Computed values

Crystal	Space group	Case	lab value	Theory	Remark	Result
MgLa₂GeO₆	No. 148	-2% biaxial strain in the (0001) plane	-	HSE06	doubtful	hole effective mass m_h* harmonically averaged over directions 1.630 m0
tetragonal SrTiO₃	No. 140	at 3 GPa	SrTiO3 (perovskite, I4/mcm) at ambient pressure: band gap = 3.22 eV (single crystal, 8 K, photoluminescence)	HSE06	-	calculated E_gap 3.4 eV
Fe₄PtPd	No. 216	-1% uniaxial strain along [001]	-	r²SCAN+rVV10	-	cell volume per atom 13 Å^3/atom
bcc Sb	-	at 2 GPa	Sb (R-3m) at ambient pressure: volume = 30.14 Å³/atom (diffraction)	vdW-DF	-	cell volume per atom 29 Å^3/atom
CuCoSnS₄	No. 74	-	-	PBEsol	without LO-TO splitting	highest optical phonon frequency at Γ 399 cm⁻¹
SnPb₄S₂Te₃	No. 107	-1.6% biaxial strain in the (001) plane	-	HSE06	-	calculated minimum vertical band gap 0.210 eV; elastic strain energy 5.791 meV/atom; half-trace of the in-plane stress tensor (compression negative) -2.131 GPa
Ba4AsTe3	Pm-3m	-	-	r²SCAN	-	bulk modulus 31 GPa
eta-AuSn4	Ccce	+2% uniaxial strain along [010]	unstrained AuSn4 (Aea2): volume = 24.84 Å³/atom (diffraction)	r²SCAN	-	cell volume per atom 26 Å^3/atom